Crystal, Space group, System, Theory, Remark, Result, experiment
GaInAg2Y4, "R-3m, no. 166", -, PET-OMat-S (machine-learned potential), -, shear modulus (Hill average) 27.85 GPa; Young's modulus (Hill average) 72.71 GPa; elastic constant C11 102.7 GPa; elastic constant C12 47.79 GPa; elastic constant C13 36.23 GPa; elastic constant C33 114.4 GPa, -
BiFeCu, "P4/nmm, no. 129", under uniaxial strain of +0.8% in the [001] direction, HSE06, -, density of states within about 0.2 eV of the Fermi level 0.259 states/eV per atom; spin polarisation near the Fermi level 2.99 %; largest spin moment on one atom 3.095 μB, -
L12 GaFe3, -, under uniaxial strain of +2% in the [110] direction, SCAN, -, density of states within about 0.2 eV of the Fermi level 0.426 states/eV per atom; mean Fermi velocity 3.488 10⁵ m/s; spin polarisation near the Fermi level -46.80 %; largest spin moment on one atom 2.542 μB, unstrained GaFe3 (Fm-3m): ordered moment = 2.5 μB (for Fe)
RuIr3O8, Immm, -3% biaxial strain in the (100) plane, r2SCAN, -, longest distance from Ir to its first shell of neighbours 1.993 Å; strain normal to the (100) plane 1.916 %, -
BiPbCa2O6, "R3, no. 146", "(10-10) biaxial strain, ε = -1%", MACE-MPA-0 (machine-learned potential), -, "energy relative to the unstrained cell 1.432 meV/atom; mean in-plane stress, positive in tension -1.547 GPa", -
AgAlGeO4, I-4, +2.4% biaxial strain in the (001) plane, r2SCAN, -, electron effective mass 0.47 electron masses, -
Mo6Ta5Nb, "Immm, no. 71", -, PET-OMat-S (machine-learned potential), -, lowest optical phonon at the zone centre (negative if imaginary) 108.0 cm⁻¹, -
Cu2CaO3, "Cmmm, no. 65", -, MACE-MPA-0 (machine-learned potential), -, shear modulus (Hill average) 45.68 GPa; Young's modulus (Hill average) 119.2 GPa; Poisson's ratio (Hill average) 0.305; longitudinal speed of sound in a polycrystal 5.774 km/s; transverse speed of sound in a polycrystal 3.060 km/s; elastic Debye temperature 442.2 K, -
Ga4BN2As3, "R3m, no. 160", -, PBEsol, -, formation energy 0.25 eV per atom, -
CsRb3Pd2H8, P-4, -, HSEsol, -, theoretical smallest direct gap 4.234 eV, -
HgCdTl4Te4, "P2/m, no. 10", -, PBEsol, -, formation energy -0.14 eV per atom, -
AlPd3, "Pm-3m, no. 221", -, PBEsol, -, density of states within about 0.2 eV of the Fermi level 0.808 states/eV per atom; mean Fermi velocity 3.507 10⁵ m/s, -
Ti5N4, "R-3m, no. 166", lattice parameters set to Hf5N4 values, v2-sregTM, "doubtful: a control may not isolate what it is meant to, or may not be quite as described", density of states within about 0.2 eV of the Fermi level 0.724 states/eV per atom, -
AuCuCs2C4, "P4/mmm, no. 123", -, BEEF-vdW, -, bulk modulus 26 GPa, -
copper molybdate, "Cmcm, no. 63", under uniaxial strain of +1.6% in the [100] direction, r2SCAN, -, "largest spin moment on one atom 0.689 μB; energy relative to the unstrained cell 1.743 meV/atom; uniaxial stress, positive in tension 2.830 GPa", -
rhombohedral graphite (C), R-3m, -0.75% uniaxial strain along [11-20], HSEsol, -, theoretical band gap 0.00 eV, "unstrained C (diamond): band gap = 5.5 eV (indirect, CVD diamond, EELS)"